| formula | symmetry | case | theory | remark | result | experiment |
|---|---|---|---|---|---|---|
| trigonal CaPdSeO6 | P312 | - | hybrid DFT (HSE06) | - | lattice constant a 4.968 Å; lattice constant c 5.049 Å | - |
| tetragonal SrRuP | P4/nmm | V_{Sr}^{×}, 24-atom simulation cell | DFT (r2SCAN) | - | mean outward shift of the defect site's first shell of neighbours 0.006 Å; largest shift of a host atom 0.070 Å | - |
| SrRh2O6 | P-31m | - | PBEsol+SOC | doubtful | density of states within about 0.4 eV of the Fermi level 0.755 states/eV per atom; largest spin moment on one atom 0.104 μB; largest orbital moment on one atom, in size 0.003 μB | - |
| tetragonal AgGaTe2 (silver gallium telluride) | I-42d | Co_{Ag}, 1/10 substitution | DSH | doubtful: the k-mesh, or the interpolation on it, may be too coarse | calculated widest gap near the Fermi level 1.078 eV; net spin moment of the cell 4 μB; largest spin moment on one atom 2.770 μB | undoped AgGaTe2 (I-42d): band gap = 1.32 eV |